Calculated properties

We ran HSE06 defect energies in mass action on aluminum-doped 4H-SiC with a doping concentration of 10^18.3 cm⁻³, annealed at 1200 °C after growth at 1700 °C, an anion share of 1 and a hydrogen pressure of 10^−1 bar (remark: hydrogen from H2 or its compound with the anion, whichever gives it the lower chemical potential) and found that its log₁₀(p/cm⁻³) is 17.26, its common logarithm of the compensating charge per cubic centimetre is 12.62 and its solute supersaturation Δμ is -0.992 eV.

We ran r2SCAN on SrBe2N2 (space group P-3m1) and found that its atomic volume is 10 Å³/atom. Experiment gives SrBe2N2 (I4/mcm) a volume of 11.93 Å³/atom (diffraction).

We ran r2SCAN on Au₂ZrAl intermetallic (space group Fm3̄m, No. 225) and found that its E_f is -0.6 eV atom⁻¹.

When Al2O3: α-Al2O3 with 1 Mg and 2 H added, and 1 Al removed, in charge state +1, structure cb226b is calculated with PBEsol, the E_rel (start = 0) is 0.20 eV.

We ran HSE06 on K3SbS4 (space group Cmc21) and found that its theoretical Eg^dir is 3.40 eV.

When a (112̄0)-oriented surface of magnesium orthotellurate (Mg₃TeO₆) (space group R3̄, No. 148) is calculated with r2SCAN, the surface energy γ is 1.3 J m-2.

When WReSiB (space group I4₁/amd, No. 141) is calculated with r2SCAN, the E_f is -0.3 eV atom⁻¹.

We ran r2SCAN+rVV10 on La₂TiSeS₄ (space group Pnma, No. 62) and found that its calculated density is 5.13 g/cm^3 and its crystal binding energy relative to isolated atoms is 5.65 eV atom⁻¹.